Computed values

MACE-MPA-0 (machine-learned potential) gives orthorhombic Mn2Fe2PdNi3 (space group Pmmm, no. 47) (uniaxially strained by +0.75% along [010]) an average volume per atom of 12.4 Å³/atom. PBEsol predicts that CdZn9 (space group Amm2) (-0.75% biaxial strain in the (001) plane) has an average volume per atom of 14.7 Å³/atom. PBE gives monoclinic PdNi3Ge2Si2 (space group Pm, no. 6) an average volume per atom of 13.7 Å³/atom. PBE predicts that BaSi (space group Cmcm) (+3% biaxial strain in the (001) plane) has an average volume per atom of 33.4 Å³/atom. Experiment gives unstrained BaSi (Cmcm) a volume of 30.97 Å³/atom (diffraction). PBEsol gives ZnCo2Ge (space group Fm-3m) (remark: doubtful) an average volume per atom of 11.3 Å³/atom. PBE gives CuAu-I-type platinum manganese (under biaxial strain of +2% in the (001) plane) (remark: doubtful: the run may have ended in a false, metastable or unconverged electronic or spin state) an average volume per atom of 15.1 Å³/atom. In the lab, unstrained MnPt (P4/mmm) shows a volume of 13.79 Å³/atom (diffraction). PET-MAD-S 1.6+D3(BJ) (machine-learned potential) predicts that beta-cristobalite-type germanium(IV) oxide (space group I-42d, no. 122) has an average volume per atom of 15.6 Å³/atom. Measurements on GeO2 (P42/mnm) find a volume of 9.20 Å³/atom (diffraction). LDA predicts that rhombohedral Nb2Cu3Ag (space group R-3m, no. 166) has an average volume per atom of 13.9 Å³/atom. PBE predicts that Rb2PbO3 (space group Cmc21) (-1% biaxial strain in the (001) plane) has an average volume per atom of 21.0 Å³/atom. In the lab, unstrained Rb2PbO3 (Cmc21) shows a volume of 20.34 Å³/atom (diffraction). PBE predicts that CoNiAl2 (space group P4/mmm) (at 4.5 GPa) has an average volume per atom of 11.6 Å³/atom. PBEsol predicts that Zr2CIn MAX phase has an average volume per atom of 17.9 Å³/atom. PBE gives monoclinic Cd5HgTe6 (space group C2/m, no. 12) an average volume per atom of 30.2 Å³/atom. PBEsol gives L12 Pt3Cd an average volume per atom of 15.7 Å³/atom. EAM (force field) gives tetragonal MoAl2 (space group P4/mmm, no. 123) (under biaxial strain of +1.5% in the (001) plane) an average volume per atom of 22.4 Å³/atom. PBE+D3 predicts that hexagonal InGaTe3 (space group P63/mmc, no. 194) has an average volume per atom of 32.6 Å³/atom. PBE predicts that anatase TiO2 (space group I41/amd) has an average volume per atom of 11.7 Å³/atom. When TiO2 (I41/amd) is measured, the volume is 11.17 Å³/atom (diffraction). SevenNet-0 (machine-learned potential) gives tetragonal Tl2MnGeTe4 (space group I-42m, no. 121) (under biaxial strain of -2.4% in the (001) plane) an average volume per atom of 31.6 Å³/atom. In experiments on unstrained Tl2MnGeTe4 (I-42m), the volume is 30.70 Å³/atom (175 K, diffraction). r²SCAN gives 4H-SiC (space group P63mc) (started as P63mc (form 2)) an average volume per atom of 10.3 Å³/atom. As measured, SiC (R3m) has a volume of 10.33 Å³/atom (diffraction). MACE-MPA-0 (machine-learned potential) gives Sr5Si3 (space group I4/mcm) an average volume per atom of 32.1 Å³/atom. In experiments on it, the volume is 32.17 Å³/atom (298 K, diffraction). PBE gives cubic yttrium(III) hydride (YH3) (space group Pm-3m, no. 221) an average volume per atom of 19.1 Å³/atom. Measurements on YH3 (P-3c1) find a volume of 9.57 Å³/atom (diffraction). SevenNet-0 (machine-learned potential) gives orthorhombic MgZnSiO4 (space group Imma, no. 74) an average volume per atom of 9.9 Å³/atom. PBE+D3(BJ) gives InTe (space group C2/m) an average volume per atom of 30.2 Å³/atom. Experiment gives InTe (Fm-3m) a volume of 29.22 Å³/atom (diffraction). LDA gives vacancy-ordered double perovskite cesium chlorostannate an average volume per atom of 26.8 Å³/atom. When Cs2SnCl6 (Fm-3m) is measured, the volume is 30.97 Å³/atom (diffraction). MACE-MPA-0 (machine-learned potential) gives monoclinic RuMn3O8 (space group Pm, no. 6) (uniaxially strained by +1.6% along [100]) (remark: not the ground state) an average volume per atom of 11.3 Å³/atom.